According to HSE06, CrSiO3 [Pmma] (remark: not the ground state) has a highest spin moment of any atom of 3.677 Bohr magnetons.
At the r2SCAN level, P1 S3 Tl1 [Immm] shows a strong optical absorption onset E<sub>onset</sub> at 10 μm⁻¹ of 3.451 eV, an optical reflectivity at a wavelength of 589 nm of 21.33 %, a n at 589 nm of 2.716, an imaginary part of the refractive index at 589 nm of 0.016, a n at 193 nm of 1.930 and an imaginary part of the refractive index at 193 nm of 1.511.
According to HSE06, Au1 Cd1 Sc1 [P-62m] (in the MgScAu lattice) has a calculated energy band gap of 0.00 eV.
According to evGW0@PBEsol, Se2 Sn1 [P2<sub>1</sub>/c] has a calculated energy band gap of 2.62 eV. In the lab, Se2 Sn1 (P-3m1) shows a band gap of 1.02 eV.
According to EV93, Ba3 In2 O5 Se1 [P4/mmm] (remark: doubtful) has an ε<sub>∞</sub> (isotropic average) of 5.008 and a long-wavelength index of refraction (isotropic average) of 2.238.
According to HSE06, Lu1 Mg3 N3 O3 Sc2 [C2/m] has a volume per atom of 11.0 Å³/atom.
At the PBEsol level, Al5 As3 In1 P3 [P3m1] (at p = 3 GPa) shows a volume per atom of 21.6 Å³/atom.
At the PBEsol level, Au1 Ca1 Sb1 [P6<sub>3</sub>mc] ((10-10)-plane biaxial strain: +0.8%) (remark: doubtful: the average over energy may be far from the value at the Fermi level itself, and can even change the other way) shows a DOS within ~0.2 eV of E<sub>F</sub> of 0.056 states/eV per atom.
According to PBEsol, Co9 Cu1 Nb1 W1 [R3m] has a c<sub>13</sub> of 152.1 GPa, a c<sub>33</sub> of 447.5 GPa, a c<sub>44</sub> of 95.26 GPa, a highest spin moment of any atom of 1.300 Bohr magnetons, a Poisson's ratio (Voigt–Reuss–Hill average) of 0.311 and a longitudinal sound speed in the polycrystalline material of 6.081 km s⁻¹.
According to PBEsol, ordered LiHf<sub>0.5</sub>Zr<sub>1.5</sub>N<sub>3</sub> [Cm] has a volume per atom of 11.6 Å³/atom.
At the SevenNet-0 (machine-learned potential) level, B6 La1 Ni12 [R-3m] shows a bulk modulus K of 177 GPa.
At the SevenNet-l3i5 (machine-learned potential) level, Co7 Mn6 [R-3m] shows a volume per atom of 11.2 Å³/atom.
According to SevenNet-l3i5 (machine-learned potential), Al2Te3 [I41md] has a volume per atom of 36.5 Å³/atom.
At the PBEsol level, Re7 V2 [P-3m1] ((0001)-plane biaxial strain: -0.8%) shows a DOS within ~0.2 eV of E<sub>F</sub> of 0.797 states/eV per atom, an E(ε) − E(0) of 3.395 meV/atom and an average in-plane normal stress (+ tensile, − compressive) of -4.765 GPa.
At the HSE06 level, Ba1 Cl1 Sb1 Sr1 [R3m] shows a density ρ of 4.173 g cm⁻³, a ⟨d<sub>NN</sub>⟩ of 3.324 Å, a cell parameter a of 4.872 Å, a c-axis lattice parameter of 22.19 Å and a mean bond length between the Cl site and its 6 nearest neighbours of 3.420 Å.
At the HSEsol level, F2 H1 Li1 [R-3m] ((11-20)-plane biaxial strain: +3%) shows a calculated E<sub>g</sub> (direct) of 10.31 eV.
According to PET-OMat-S (machine-learned potential), Al5 Ba1 Pd2 [Immm] has a softest optical mode frequency at q = 0 (negative if unstable) of 70.88 cm^-1.
At the r2SCAN level, D022 VNi<sub>3</sub> [I4/mmm] shows a cell parameter a of 3.492 Å, a c-axis lattice parameter of 7.137 Å, a density ρ of 8.662 g cm⁻³ and a ⟨d<sub>NN</sub>⟩ of 2.469 Å. Experiment gives it a = 3.54, c = 7.22 Å (diffraction).
According to SevenNet-0 (machine-learned potential), Co1 Nb1 Si1 [P-62m] (remark: doubtful: it relaxed to a cell whose proportions differ from the given one's by over 8%) has a c<sub>44</sub> of 52.47 GPa, a Poisson's ratio (Voigt–Reuss–Hill average) of 0.418, a longitudinal sound speed in the polycrystalline material of 5.666 km s⁻¹, a v<sub>t</sub> (polycrystal) of 2.130 km s⁻¹ and a Debye temperature from elastic constants of 301.5 K.
According to LDA+U, La2 Ni1 O6 Pt1 [C2/m] (uud spin arrangement) has a total magnetic moment per atom of 0.07 μB per atom.
According to HSE06, Al1 Cr1 [Fd-3m] ((110) in-plane biaxial strain of +3%, no out-of-plane cell relaxation) has a calculated E<sub>g</sub> (direct) of 1.627 eV and a highest spin moment of any atom of 3.229 Bohr magnetons.
According to PET-OMat-S (machine-learned potential), Ga3 Ni2 Y2 [C2/m] (+4.5% shear, axes [010] and [001]) has an E(ε) − E(0) of 7.846 meV/atom and a shear stress τ of 3.123 GPa.
According to LDA, Bi4 Hf5 [I4/m] ((001)-plane biaxial strain: +1.6%) has a DOS within ~0.2 eV of E<sub>F</sub> of 0.944 states/eV per atom.
According to PET-MAD-S 1.6 (machine-learned potential), Hf1 In1 Sn1 [Cmcm] has a softest optical mode frequency at q = 0 (negative if unstable) of 50.04 cm^-1.